Simulation summary

Ta3Ti3Ge2 (space group R-3), superlattice with a 2 + 2 repeat / PBEsol / E_f -0.33 eV atom⁻¹
LaAuCuSn2 (space group P4/nmm) / r2SCAN (remark: doubtful: it includes the strain energy of another functional's geometry) / E_f -0.59 eV atom⁻¹
HfTaCr4 (space group F-43m) / WC (remark: doubtful: it includes the strain energy of another functional's geometry) / E_f -0.12 eV atom⁻¹
SrAsH (space group R3m) / HSE06 / E_f -0.81 eV atom⁻¹
LaYTa2O8 (space group Cm), superlattice with a 2 + 2 repeat / SevenNet-l3i5 (machine-learned potential) / E_f -3.21 eV atom⁻¹
Cd2MgSe2Te (space group Imm2) / PBEsol+D3 / E_f -0.60 eV atom⁻¹
IrPtSi2 (space group Pmc21), superlattice with a 3 + 3 repeat / MACE-MPA-0 (machine-learned potential) / E_f -0.71 eV atom⁻¹
MnCo3Ga2 (space group Cmmm) / SCAN+rVV10 (remark: doubtful: it includes the strain energy of another functional's geometry) / E_f -0.25 eV atom⁻¹
TiV3 (space group P4/nmm) / r2SCAN / E_f 0.04 eV atom⁻¹
MgTaPt2 (space group P4/mmm) / HSE06 (remark: doubtful: it includes the strain energy of another functional's geometry) / E_f -0.87 eV atom⁻¹
zinc silicon phosphide (ZnSiP2) (space group R3m) / BEEF-vdW (remark: doubtful: it includes the strain energy of another functional's geometry) / E_f -0.19 eV atom⁻¹; vs experimental value: ZnSiP2 (I-42d): formation enthalpy = -123.9 kJ/mol
Al6BiSbTe4 (space group P4/mmm), 1 + 1 superlattice / BLYP (remark: doubtful: it includes the strain energy of another functional's geometry) / E_f -0.15 eV atom⁻¹
In2Ga2PN2Sb (space group P-4), superlattice with a 2 + 2 repeat / r2SCAN / E_f -0.12 eV atom⁻¹
Pt2Al (space group I4/mmm) / vdW-DF-cx / E_f -0.81 eV atom⁻¹; vs experimental value: Pt2Al (Pmma): formation enthalpy = -264 kJ/mol (quoted from the de Boer 1988 and Pretorius 1991 compilations)
ordered PtIn1.5Ga0.5 (space group Pn-3m) / r2SCAN / E_f -0.57 eV atom⁻¹
BaAuGa (space group Pnma) / LDA (remark: doubtful: it includes the strain energy of another functional's geometry) / E_f -0.61 eV atom⁻¹
ruthenium dinitride (RuN2) (space group Pnnm) / PBEsol+SOC (remark: doubtful: it includes the strain energy of another functional's geometry) / E_f 0.14 eV atom⁻¹
LaAuIn3 (space group I4mm) / LDA (remark: doubtful: it includes the strain energy of another functional's geometry) / E_f -0.53 eV atom⁻¹
TiIr2 (space group C2/m) / MACE-MPA-0 (machine-learned potential) / E_f -0.72 eV atom⁻¹
Cs2Zn2AsP (space group P-3m1), superlattice with a 2 + 2 repeat / PBEsol / E_f -0.40 eV atom⁻¹
CrCoCuIn (space group P4/mmm), superlattice with a 2 + 2 repeat / PBEsol / E_f 0.21 eV atom⁻¹
Pt2AuZn (space group P4/mmm) / PET-MAD-S 1.6 (machine-learned potential) / E_f -0.31 eV atom⁻¹
MnB2 (space group P6/mmm) / BEEF-vdW (remark: not the ground state) / E_f -0.31 eV atom⁻¹; vs experimental value: formation enthalpy = -94.2 kJ/mol (298 K)
iron disilicide (FeSi2) (space group P4/mmm) / PET-OMat-S (machine-learned potential) / E_f -0.39 eV atom⁻¹; vs experimental value: formation enthalpy = -77.8 kJ/mol (tetragonal)
Co2GaGe (space group Fm-3m) / LDA (remark: doubtful: it includes the strain energy of another functional's geometry) / E_f -0.27 eV atom⁻¹
TaNbPt (space group Fmmm) / HSE06 / E_f -0.53 eV atom⁻¹
Sr2AgHgBi2 (space group P3m1), 2 + 2 superlattice / PBEsol / E_f -0.60 eV atom⁻¹
Cr2Co2SiGe (space group P-6m2), superlattice with a 1 + 1 repeat / PET-OMat-S (machine-learned potential) / E_f -0.22 eV atom⁻¹
cadmium titanium oxide (CdTiO3) (space group R3c) / HSE06 / E_f -2.39 eV atom⁻¹; vs experimental value: CdTiO3 (R-3): formation enthalpy = -1231 kJ/mol (298 K, Barin's thermochemical tables)
Cs2TeSeS4 (space group P1) / r2SCAN / E_f -0.64 eV atom⁻¹
Rh2CoPt3 (space group Cmmm) / PBEsol / E_f -0.02 eV atom⁻¹
Zr4In2AlGa (space group Cmmm), superlattice with a 2 + 2 repeat / MACE-MPA-0 (machine-learned potential) / E_f -0.37 eV atom⁻¹